Computed values

Ba3Bi2 (Pnma, No. 62) by r2SCAN+rVV10 -> bulk modulus K 25 GPa
La3Co8 (Im-3m, No. 229) by r2SCAN -> cell volume per atom 16.3 Å³/atom
PbSnPoTe (R3m), temperature: 300, bands: hse06, doping: 20 by Boltzmann transport with scattering in proportion to the density of states (r2SCAN's bands fitted to HSE06's, with spin-orbit coupling) -> n-type Seebeck coefficient S (n = 10²⁰ cm⁻³, T = 300 K, scattering rate ∝ DOS) -1 uV/K, Seebeck coefficient at 300 K and a hole concentration of 10²⁰ cm⁻³ (scattering rate proportional to the DOS) 12 uV/K
BaPbMg3F10 (C2/m, No. 12), temperature: 300 by Boltzmann equation in r2SCAN -> mean relative phonon linewidth at 300 K (r2SCAN) 9.0 %
AgAsO3 (R-3, No. 148) by HSE06+D3 -> cell volume per atom 11.6 Å³/atom; vs experiment: AgAsO3 (Pca21): volume = 13.57 Å³/atom (diffraction)
NaCl-type YBi by r2SCAN+rVV10 -> formation energy per atom -1.14 eV per atom; vs experiment: formation enthalpy = -44 kcal/mol (NaCl type)
TiOsIr2 (P4/mmm) by Meep, on r2SCAN -> contrast for dense lines and spaces on the mask 91.5 %, mask's best-focus shift between two pitches 12.5 nm
Ni6CrO8 (P-4m2) by r2SCAN+U+rVV10 -> cell volume per atom 9.6 Å³/atom
Mn2GeO4 (Pbam) by r2SCAN+U -> calculated density 5.66 g/cm^3, energy relative to the most stable decomposition products 17 meV/atom; vs experiment: density = 5.676 g/cm³ (δ, Sr2PbO4 type, X-ray density, quenched from high pressure, X-ray diffraction)
CaVO3 (Pnma, No. 62) by r2SCAN+U -> cell volume per atom 13.8 Å³/atom
In3Sn(PF6)3Cl2 (P1, No. 1) by r2SCAN+rVV10 -> calculated density 3.60 g/cm^3, energy relative to the most stable decomposition products 72 meV/atom, energy of cohesion 3.97 eV per atom
NaSrCa2Nb4O12 (Pm, No. 6) by r2SCAN -> magnetic moment per atom 0.00 μ_B/atom
IrSi3As3 (Cm, No. 8) by r2SCAN -> magnetic moment per atom 0.00 μ_B/atom
GaSb (Pbcm, No. 57) by r2SCAN+rVV10, from the optical spectrum -> ħω_p (Drude) 3.09 eV
Ca2Mg2Cu6Zn9 (R-3m, No. 166) by r2SCAN -> formation energy per atom -0.18 eV per atom
Sc2Ti5O13 (C2/c, No. 15) by r2SCAN -> calculated density 4.17 g/cm^3, energy relative to the most stable decomposition products 20 meV/atom, energy of cohesion 6.86 eV per atom
Mg2BeP2 (P3m1, No. 156) by HSE06 -> calculated E_gap 1.46 eV
LiGaGe2N4 (I-42m), temperature: 300 by r2SCAN -> lattice contribution to the thermal conductivity at 300 K, maximized over direction (Boltzmann equation, r2SCAN functional) 78.33 W/(m K), mean κ_lat at 300 K with no phonon–isotope scattering (r2SCAN phonon BTE) 87.83 W/(m K), four-phonon contribution to the total scattering rate of heat-carrying phonons at 300 K (BTE, r2SCAN) 1.6 %, phonon mean-free-path at a normalised accumulated thermal conductivity of 0.5 at 300 K (Peierls–Boltzmann equation, r²SCAN) 234.5 nm, lattice thermal conductivity along the a axis at 300 K from the Boltzmann transport equation with r2SCAN 78.33 W/(m K), lattice thermal conductivity along the b axis at 300 K (BTE, r2SCAN) 78.33 W/(m K)
RuTe2 (P-31m, No. 162) by r2SCAN -> shear modulus of elasticity 74 GPa, Young's modulus 181 GPa
TiGeF6 (Cc, No. 9) by r2SCAN, of the electrons alone, at long wavelengths -> birefringence Δn 0.065, refraction index 1.610
TlH2PO4 (P-1, No. 2) by HSE06 -> calculated E_gap 5.42 eV
ZrSnO4 (Pmmm) by r2SCAN -> shear modulus of elasticity 98 GPa, Young's modulus 253 GPa
CdSbO2Br (Cmcm) by r2SCAN -> calculated density 6.32 g/cm^3, energy relative to the most stable decomposition products 63 meV/atom, energy of cohesion 3.37 eV per atom
Li2C6H2O4·2H2O (C2/m, No. 12) by r2SCAN -> ion-clamped dielectric constant 3.08, lowest zone-centre optical mode frequency 81 cm⁻¹, max. Gamma-point phonon frequency (incl. LO/TO splitting) 3581 cm⁻¹, lowest IR-active phonon frequency 88 cm⁻¹, zero-frequency birefringence 0.27